| Compound | Space group | Case | Method | Remark | Result | experiment |
|---|---|---|---|---|---|---|
| C$_{14}$H$_{16}$Cu$_{2}$N$_{8}$S$_{4}$ | P-1, No. 2 | at 1 gigapascals | r2SCAN+D3(BJ) | - | lattice constant a 7.024 Å; lattice constant b 8.219 Å; lattice constant c 8.657 Å; density 2.058 g/cm³; mean distance to the nearest neighbour 1.224 Å; shortest distance from C to its first shell of neighbours 1.079 Å | C14H16Cu2N8S4 (P-1): a = 7.668, b = 8.251, c = 8.861 Å (100 K, X-ray diffraction, on the paper's own axes) |
| ZrAuIn | P4$_{2}$/mmc, No. 131 | - | RPA@r2SCAN | - | energy relative to the F-43m order 333.8 meV/atom | - |
| Mg$_{2}$AlTaO$_{6}$ | R3, No. 146 | - | r²SCAN | - | formation energy -3.2 eV per atom | - |
| Cu$_{2}$AlBSe$_{4}$ | I-4, No. 82 | - | OFR2 | - | hole mass (harmonic mean over directions) 0.441 m_e | - |
| Rb$_{2}$KAu$_{3}$Bi$_{2}$ | R-3m, No. 166 | - | WC | - | hole mass (harmonic mean over directions) 0.401 m_e | - |
| RbTiBr$_{3}$ | P6$_{3}$/mmc, No. 194 | - | GGA-PBEsol | - | formation energy -1.5 eV per atom | - |
| D019 Ti$_{3}$Sn | P6$_{3}$/mmc, No. 194 | uniaxially strained by -0.75% along [0001] | PBEsol+DMFT | - | largest lasting moment of a d shell in the paramagnet 0.254 μB; largest instantaneous moment of a d shell 1.692 μB; mass enhancement of the quasiparticles 1.298 | - |
| Nb$_{2}$Ru$_{5}$Ir | Pmmm, No. 47 | - | LDA | - | density of states within about 0.2 eV of the Fermi level 1.062 states/eV per atom | - |
| C$_{6}$H$_{7}$IO$_{3}$ | P1, No. 1 | - | r2SCAN+D3(BJ) | - | formation energy -0.2 eV per atom | - |
| InSc$_{3}$O$_{6}$ | Cm, No. 8 | - | LDA | doubtful: it includes the strain energy of another functional's geometry | formation energy -3.3 eV per atom | - |
| rock-salt barium monoxide | Fm-3m, No. 225 | sheared by +4.5% between the [001] and [110] axes | LDA | doubtful | electron effective mass 0.46 electron masses | unstrained BaO (phase not stated): electron mass = 0.86 m_e (500 to 700 K, polaron, Hall mobility) |
| Ni4Cu2InGa | I4/mmm | on the lattice of Pt4Cu2InGa | rev-vdW-DF2 | - | density of states within about 0.2 eV of the Fermi level 0.423 states/eV per atom; largest spin moment on one atom 0.000 μB | - |
| beta1-Cu$_{3}$Al | - | biaxial ε$_{∥}$ = +1.5%, (110) plane | LDA | - | calculated band gap 0.0 eV | - |
| lithium thioantimonate(III) | R-3, No. 148 | biaxial ε$_{∥}$ = -1%, (0001) plane | r²SCAN | - | lattice constant a 7.039 Å; lattice constant c 20.18 Å; density 2.748 g/cm³; mean distance to the nearest neighbour 2.454 Å; shortest distance from S to its first shell of neighbours 2.445 Å; longest distance from S to its first shell of neighbours 2.506 Å | - |
| MnPt4Zn | P4/mmm | - | HSE | not the ground state | calculated band gap 0.0 eV | - |
| Sr$_{2}$Ca$_{2}$SbBiO | I4mm, No. 107 | - | GGA-PBEsol | - | volume 27 Å³ per atom | - |
| Nb$_{2}$Cu | P6$_{3}$/mmc, No. 194 | - | SCAN | - | density of states within about 0.2 eV of the Fermi level 0.867 states/eV per atom | - |
| RuNi2Cu2 | Imm2 | - | r²SCAN | - | lattice constant a 2.516 Å; lattice constant b 3.641 Å; lattice constant c 12.62 Å; density 9.927 g/cm³; mean distance to the nearest neighbour 2.477 Å | - |
| In$_{3}$GaP$_{2}$Sb$_{2}$ | Cm, No. 8 | - | GGA-PBEsol | - | volume 28 Å³ per atom | - |
| BaScAgSe$_{3}$ | P2$_{1}$/m, No. 11 | biaxial ε$_{∥}$ = +0.8%, (001) plane | r²SCAN | - | volume 26 Å³ per atom | - |
| PoSbBr | P3m1, No. 156 | - | r2SCAN+rVV10 | - | calculated band gap 0.4 eV | - |
| V$_{5}$Se$_{2}$ | I4/mmm, No. 139 | - | rVV10 | without LO-TO splitting | highest zone-center phonon 311 cm⁻¹ | - |
| Ag$_{3}$Cl$_{5}$ | C2/m, No. 12 | +3% [010] uniaxial strain, lateral dimensions fixed | GGA-PBEsol | - | density of states within about 0.2 eV of the Fermi level 0.281 states/eV per atom; energy relative to the unstrained cell 1.112 meV/atom; uniaxial stress, positive in tension 0.620 GPa | - |
| Zr3S2Se2Te2 | P-3m1 | -2% biaxial strain in the (0001) plane | HSE06+D3(BJ) | - | density of states within about 0.2 eV of the Fermi level 0.125 states/eV per atom | - |
| ZnScAlSe2Te2 | C2 | - | PET-MAD-S 1.6 (machine-learned potential) | - | bulk modulus 32 GPa | - |
| Sn3Te4 | P21/c | - | r2SCAN+rVV10 | - | density 6.254 g/cm³; mean distance to the nearest neighbour 3.012 Å; lattice constant a 7.491 Å; lattice constant b 7.357 Å; lattice constant c 8.361 Å; β of the conventional cell 92.93 ° | - |
| ScPS$_{2}$Se$_{2}$ | P1, No. 1 | - | LDA | - | electron effective mass 0.81 electron masses | - |
| Hg$_{5}$ZnSe$_{3}$Te$_{3}$ | P3m1, No. 156 | - | Stillinger-Weber (force field) | - | lowest optical phonon at the zone centre (negative if imaginary) 21.09 cm⁻¹ | - |
| AuPb | P6$_{3}$/mmc, No. 194 | - | r²SCAN | - | bulk modulus 68 GPa | - |
| hexagonal lanthanum(III) oxide | - | - | r²SCAN | - | volume 16 Å³ per atom | La2O3 (Ia-3): volume = 18.62 Å³/atom (diffraction) |
| Co$_{3}$Mo$_{2}$Al | P4/mmm, No. 123 | - | WC | - | calculated band gap 0.0 eV | - |
| stannite Cu$_{2}$CdSiTe$_{4}$ | - | - | PBEsol+D3(BJ) | - | volume 27 Å³ per atom | - |